Q: What does r2SCAN give for the (11-20) surface of ScInSe2 (R-3m) (3.9 Å film)?
A: The E_vac − E_CBM is 3.58 eV.

Q: What does HSE06+D3(BJ) give for Na substituting for Hf in 1T-HfTe2 (P-3m1) (1 in 9)?
A: The average DOS within approximately ±0.4 eV of the Fermi level is 0.259 states/eV per atom.

Task: estimate the r2SCAN result for the (11-20) facet of Au2 Sb1 Sn1 (#160) (10.3 Å film).
Answer: vacuum work function 4.43 eV

Q: What does HSE06 give for Co3 Cu2 Ni1 (#187) (remark: doubtful: the cells may be in different spin or electronic states, so their differences needn't come from the stated change)?
A: The average DOS within approximately ±0.2 eV of the Fermi level is 0.397 states/eV per atom and the spin polarisation in the vicinity of the Fermi level is -46.09 %.

Task: estimate the PBEsol result for a neutral B vacancy in Mn3B2 (P4/mbm) (40-atom cell, Mn-rich).
Answer: defect formation enthalpy ΔH_f 0.64 eV

Task: estimate the PBEsol result for the (100) facet of Au1 Ba1 Mg2 Si1 (#107) (4.5 Å film).
Answer: calculated E_gap 0.00 eV

Q: What does r2SCAN+D3(BJ) give for Pt5S2Se6Te2 (P1)?
A: The a-axis lattice constant is 3.752 angstrom, the lattice parameter b is 5.239 angstrom and the lattice constant c is 16.36 angstrom.

Task: estimate the optB88-vdW result for a (110) film of YPdNiIn (about 9 Å thick).
Answer: vacuum work function 3.59 eV

Q: What does vdW-DF-cx give for Br2 Cl4 Mn1 Tl2 (#139)?
A: The calculated E_gap is 0.59 eV.

Task: estimate the PBEsol result for neutral antisite Nb on the Fe sublattice (NbFe) in Fe2 Nb1 (#227) (24-atom cell, Fe-rich).
Answer: defect formation enthalpy ΔH_f 1.64 eV

Task: estimate the PBEsol result for Ga1 Rh1 Ti1 V1 (#216).
Answer: average DOS within approximately ±0.2 eV of the Fermi level 0.268 states/eV per atom, ⟨v_F⟩ 2.075 10⁵ m/s, spin polarisation in the vicinity of the Fermi level -69.12 %, G_VRH 91.78 GPa, aggregate Young's modulus Y (VRH) 235.6 GPa and elastic stiffness c11 267.3 GPa

Q: What does HSE06 give for Cr1 Mo3 (#123)?
A: The calculated E_gap is 0.00 eV.

Q: What does LDA give for the (11-20) facet of Br6 Hg2 Na1 Rb1 (#148) (10.7 Å film)?
A: The calculated E_gap is 2.48 eV.

Q: What does r2SCAN give for Al2 B2 Ga1 In1 P6 (#1)?
A: The isotropic aggregate V_P is 7.378 km/s, the transverse elastic wave velocity in the polycrystal is 4.358 km/s and the θ_D from the mean sound velocity is 549.5 K.

Task: estimate the B3LYP result for Cs1 F3 In1 (#148).
Answer: calculated largest gap near E_F 4.491 eV and calculated HOMO-LUMO energy gap ΔE_HL 4.491 eV

Task: estimate the PBEsol result for substitutional Pd on the In site (PdIn) in indium mononitride (#216) (1 in 16) (remark: doubtful: the moment doesn't fit the electron count, so bands are partly filled on this k-mesh).
Answer: net μ_spin per cell 2.037 μ_B and maximum site-projected spin moment 0.807 μ_B

Task: estimate the SOGGA result for the (110) facet of Au1 Ga2 Sc3 (#123) (7.2 Å film).
Answer: surface energy σ 1.41 J m⁻²

Q: What does SCAN give for substitutional As on the Al site (AsAl) in Al2 C1 Nb3 (#213) (1 in 8) (remark: doubtful: it includes the strain energy of another functional's geometry)?
A: The energy of substitution is 0.65 eV.

Q: What does SevenNet-0 (machine-learned potential) give for the (11-20) facet of C1 S1 Y2 (#194) (3.7 Å film)?
A: The surface energy σ is 1.11 J m⁻².

Q: What does HSE06 give for a neutral O vacancy (VO) (site 2 of 3) in dinickel diphosphate (#12) (33-atom cell) (remark: not the ground state)?
A: The calculated largest gap near E_F is 3.418 eV, the calculated HOMO-LUMO energy gap ΔE_HL is 3.418 eV, the net μ_spin per cell is 12 μ_B and the maximum site-projected spin moment is 1.788 μ_B.

Task: estimate the r2SCAN result for Rh substituting for Co (site 2 of 3) in La2Co3RuGe4 (C222) (1 in 9).
Answer: average DOS within approximately ±0.4 eV of the Fermi level 0.560 states/eV per atom, spin polarisation in the vicinity of the Fermi level 9.59 % and maximum site-projected spin moment 0.946 μ_B

Q: What does r2SCAN give for Ba3 Ge2 In2 (#71)?
A: The average DOS within approximately ±0.4 eV of the Fermi level is 0.402 states/eV per atom.

Q: What does vdW-DF-cx give for neutral antisite Y on the Bi sublattice (YBi) in Au1 Bi2 Y1 (#123) (32-atom cell)?
A: The average DOS within approximately ±0.4 eV of the Fermi level is 0.443 states/eV per atom.

Q: What does HISS+SOC give for the (11-20) facet of Li1 Lu1 S1 Te1 (#156) (8.2 Å film)?
A: The calculated smallest valence-to-conduction band gap at the same k-point is 3.389 eV.

Experimentally, Br1 Nd1 S1 (P21/c) has a volume of 27.81 Å³/atom (diffraction).
Task: estimate the MACE-MPA-0 (machine-learned potential) result for Br1 Nd1 S1 (#14).
Answer: volume 28.9 Å³/atom

Task: estimate the PBEsol result for the (010) facet of Al8 Cu1 Rh2 (#12) (6.8 Å film).
Answer: average DOS within approximately ±0.2 eV of the Fermi level 0.508 states/eV per atom

Q: What does HSEsol give for the (010) facet of Ge1 Sc6 Te5 (#12) (12.2 Å film)?
A: The average DOS within approximately ±0.2 eV of the Fermi level is 0.491 states/eV per atom.

Task: estimate the HSE06 result for Al1 As4 Ga5 N2 (#8).
Answer: average DOS within approximately ±0.4 eV of the Fermi level 0.016 states/eV per atom

Q: What does HSE06 give for a neutral Cr vacancy in MoCrC (P3m1) (27-atom cell, from the pure elements) (remark: doubtful: it includes the strain energy of another functional's geometry)?
A: The defect formation enthalpy ΔH_f is 1.58 eV.

Q: What does AM05 give for the neutral Te self-interstitial (Te_i) in ordered GeSe0.25Te0.75 (#8) (24-atom cell, from the pure elements) (remark: doubtful: it includes the strain energy of another functional's geometry)?
A: The defect formation enthalpy ΔH_f is 1.74 eV.

Q: What does r2SCAN+rVV10 give for Ca2 Fe1 La1 O6 (#148) (remark: not the ground state)?
A: The maximum site-projected spin moment is 2.553 μ_B.

Measurements on HoVO4 (I41/amd) find a volume of 13.30 Å³/atom (diffraction).
Q: What does PET-OMat-S (machine-learned potential) give for holmium vanadate (#88)?
A: The volume is 12.0 Å³/atom.